Simulation summary

Crystal & Space group & Case & Theory & Remark & Theoretical smallest direct gap [eV] & experimental value \\
\hline
CsTlI2 & P-3m1 & (10-10) surface, 13.5 Å film & PBE & - & 2.984 & - \\
orthorhombic Sb$_{2}$Se$_{3}$ & Pnma & 2D sheet, 3-layer stack & HSE06@PBE & - & 1.345 & bulk Sb2Se3 (Pnma): smallest direct gap 1.22 eV \\
ordered Sc$_{0.5}$In$_{0.5}$N & - & (110) surface slab, approximately 9 Å thick, {100} in cubic notation & PBE & doubtful: the gap is so narrow that the bands may be crossed or inverted & 0.668 & - \\
3R-MoSe$_{2}$ & - & 2D sheet, 1L nanosheet & GLLB-SC & - & 2.139 & bulk MoSe2 (P63/mmc): smallest direct gap 1.55 eV (single crystal, 300 K, A exciton transition energy, exciton binding not added, piezoreflectance) \\
hexagonal BN & P$\bar{6}$m2 & 2D sheet, 3-layer stack & HSE06@PBE & - & 5.987 & BN (hexagonal layered, P63/mmc): smallest direct gap 6.36 eV (film, 300 K, photocurrent excitation spectroscopy) \\
rhombohedral ScAlO$_{3}$ & R3m & (11$\bar{2}$0)-oriented surface, film thickness 8.0 Å & PBEsol & - & 3.958 & - \\
CdI2-type NiO$_{2}$ & - & 2D sheet, 4-layer stack & PBE+D3(BJ) & - & 1.139 & - \\
RuTe2 & Pa-3 & - & PBE0@PBE & doubtful: the step to a band edge, which was taken from another method's bands, may not hold here & 1.497 & - \\
cubic Rb$_{2}$SiF$_{6}$ & Fm$\bar{3}$m & (110)-oriented surface, film thickness 12.2 Å & HSE06@PBE & - & 8.729 & - \\
rhombohedral TlBiSeTe & R3m & - & HSEsol & - & 0.253 & - \\
SrF$_{2}$ & - & (111) surface slab, thickness of about 10 Å, with substitution of the outermost F by H & PBE & - & 4.796 & - \\
rhombohedral LiAgCl$_{2}$ & R$\bar{3}$m & (11$\bar{2}$0)-oriented surface, film thickness 7.4 Å & PBE0@PBE & - & 4.958 & - \\
PtS2 & P-3m1 & sheet, 4 layers & PBE+D3(BJ) & - & 0.997 & - \\
orthorhombic GaAl$_{2}$P$_{2}$As & Imm2 & (010)-oriented surface, film thickness 11.7 Å & HSE06@PBE & - & 2.321 & - \\
beta-CuCl & - & - & HSE06+D3(BJ) & - & 2.382 & CuCl (F-43m): band gap 3.5 eV (direct) \\
rhombohedral Bi$_{2}$Te$_{2}$Se & R$\bar{3}$m & 2D sheet, 2-layer stack & LDA & - & 0.569 & bulk Bi2Te2Se (R-3m): band gap 0.3 eV \\
InGaAlAs3 & P3m1 & (11-20) surface, 6.2 Å film & HSE06@PBE & - & 1.315 & - \\
TaNbO5 & Pmn21 & (100) surface, 3.8 Å film & PBE & - & 2.805 & - \\
ilmenite CdSnO$_{3}$ & R$\bar{3}$ & (0001)-oriented surface, film thickness 20.0 Å & PBEsol & - & 1.317 & bulk CdSnO3 (ilmenite, R-3): band gap 3.07 eV \\
monoclinic ordered W$_{0.5}$Mo$_{0.5}$Te$_{2}$ & C2/m & 2D sheet, 3-layer stack & GLLB-SC & - & 1.299 & - \\
Sr2PdO3 & Immm & (001) surface, 6.4 Å film & PBEsol & - & 0.415 & - \\
rhombohedral PbCdSSe & R3m & (11$\bar{2}$0)-oriented surface, film thickness 8.5 Å & r2SCAN & - & 2.195 & - \\
tetragonal ordered Hf$_{0.5}$Zr$_{0.5}$O$_{2}$ & P$\bar{4}$2$_{1}$m & (001)-oriented surface, film thickness 19.3 Å & PBE & - & 3.506 & - \\
BiVO4 & P4/nbm & - & HSE06+D3(BJ) & - & 2.351 & - \\
LaSbTe & - & (100) film, about 9 Å thick (on the ordered crystal's own axes) & PBE & - & 0.197 & - \\
rhombohedral SrHfCO & R3m & (11$\bar{2}$0)-oriented surface, film thickness 6.9 Å & HSE06@PBE & - & 1.554 & - \\
1T-SnSe$_{2}$ & P$\bar{3}$m1 & - & HSEsol & - & 1.469 & smallest direct gap 1.97 eV (CdI2 type, single crystal, 77 K, allowed direct transitions, optical absorption edge) \\
BaSrF4 & R-3m & (11-20) surface, 6.4 Å film & HSE06@PBE & - & 7.164 & - \\
m-HfO$_{2}$ & - & (010)-oriented surface, film thickness 7.8 Å & RPBE & - & 1.740 & bulk HfO2 (monoclinic, P21/c): smallest direct gap 5.61 eV (powder, 300 K, diffuse reflectance) \\
Ga2AlSbAs2 & P3m1 & (11-20) surface, 4.1 Å film & LDA & - & 1.669 & - \\
monoclinic Ga$_{3}$AlP$_{2}$As$_{2}$ & Cm & (010)-oriented surface, film thickness 9.8 Å & r2SCAN & - & 1.612 & - \\
1T-HfS$_{2}$ & P$\bar{3}$m1 & 2D sheet, 3-layer stack & PBE+D3(BJ) & - & 1.923 & - \\